Simulation summary

GaAl₃As₄ (Pm, monoclinic) (+2.25% shear strain between [001] and [100]) was studied in MACE-MPA-0+D3(BJ) (machine-learned potential), where its energy relative to the unstrained cell equals 0.980 meV/atom and its shear stress equals 0.609 GPa.
InGaAlP₃ (P3m1, trigonal) was studied in PET-OMAD-S (machine-learned potential), where its lowest optical phonon at the zone centre (negative if imaginary) equals 37.23 cm⁻¹.
YInN₂ (P3m1, trigonal) was studied in PBEsol, where its mean electron mass equals 0.11 m_e.
NbMoN2 (P63/mmc) (+0.8% uniaxial strain along [0001]) was studied in vdW-DF-cx, where its calculated band gap equals 0.00 eV.
perovskite SrBiO₃ was studied in PET-OMAD-S (machine-learned potential), where its volume equals 15.3 Å³/atom. Experimentally, SrBiO3 (P21/c) has a volume of 15.38 Å³/atom (diffraction).
Within LDA, Ga₂AsSb (P4̄m2, tetragonal) (on the lattice of In2AsSb) is found to have a shear modulus (Hill average) of 26.40 GPa, a Young's modulus (Hill average) of 55.38 GPa, an elastic constant C11 of 58.10 GPa, an elastic constant C12 of -2.91 GPa, an elastic constant C13 of 5.74 GPa and an elastic constant C33 of 50.78 GPa.
K₂SnBr₆ (P4/mnc, tetragonal) was studied in r2SCAN, where its volume equals 33.2 Å³/atom.
Within MACE-MPA-0 (machine-learned potential), Hf₃Nb₃C₄ (P3m1, trigonal) is found to have an energy of formation of -0.57 eV/atom.